Calculated properties

Crystal; Space group; System; Theory; Remark; Result; measured
RuCu3Al5; I-4m2, #119; -1.2% uniaxial strain along [100]; OFR2; -; density of states within about 0.2 eV of the Fermi energy 0.464 states/eV per atom; -
Hg3Zn3S2Se4; Cm, #8; -; MACE-MPA-0 (machine-learned potential); -; E_form -0.4 eV per atom; -
HfV6P4; P-6m2, #187; -; r²SCAN; -; "elastic stiffness coefficient c33 294.6 GPa; elastic stiffness coefficient c44 90.26 GPa; Poisson's ratio (Voigt–Reuss–Hill average) 0.339; vL (polycrystal) 6.653 km/s; polycrystalline transverse sound velocity 3.282 km/s; Debye characteristic temperature from elastic data 461.5 K"; -
CuAg2NbS3Te; Cc, #9; -; optPBE-vdW; -; harmonic mean of the directional hole effective masses 0.727 m_e; -
hcp Ru; P63/mmc; -; vdW-DF-cx; -; average volume per atom 13 Å³ per atom; volume 13.57 Å³/atom (diffraction)
C8H10Sb2; P2_1/c, #14; -; CHGNet 0.3.0+D3(BJ) (machine-learned potential); doubtful: it relaxed to a cell whose proportions differ from the given one's by over 8%; frequency of the lowest Γ-point optical mode (negative values denote imaginary frequencies) 36.23 1/cm; -
AlCrRh4Ga2; P4/mmm, #123; at 6 GPa; r²SCAN; -; "density of states within about 0.4 eV of the Fermi energy 0.445 states/eV per atom; largest local spin magnetic moment μ_spin 3.058 μB"; -
MgTiF6; P-31c; -; r²SCAN; -; "lowest photon energy hν with α ≥ 10 μm⁻¹ 5.375 eV; spectral reflectance at 589 nm 5.521 %; n(589 nm) 1.614; absorption index k at 589 nm 0.000; n(193 nm) 1.362; absorption index k at 193 nm 1.014"; -
ordered In0.25Ga0.75P; P3m1, #156; -; r²SCAN; -; average volume per atom 21 Å³ per atom; -
Cd3AsCl3; Pm, #6; -; r2SCAN+D4; -; E_form -0.9 eV per atom; -
BaEu2Cu6Al3; C2/m; +1.2% biaxial strain in the (010) plane; GGA-PBEsol; -; average volume per atom 21 Å³ per atom; -
Sc3Zn4Si2; P-62m, #189; -; GGA-PBEsol; -; bulk modulus K 105 GPa; -
Ta2Ru3IrCo2; Pmm2, #25; -; r²SCAN; -; E_form -0.2 eV per atom; -
C5H4Cl2OS2; C2/c, #15; -; rVV10; without LO-TO splitting; highest Γ-point phonon frequency 3103 1/cm; -
Sr2RuAlO6; Fm-3m, #225; -; DFT-LDA; "not the ground state; doubtful: it includes the strain energy of another functional's geometry"; E_form -2.7 eV per atom; -
PtN2O2; R-3m; -2.4% uniaxial strain along [1-100]; HSE06+D3(BJ); -; "lowest photon energy hν with α ≥ 10 μm⁻¹ 3.929 eV; spectral reflectance at 589 nm 14.27 %; n(589 nm) 2.214; absorption index k at 589 nm 0.000; n(193 nm) 1.696; absorption index k at 193 nm 1.616"; -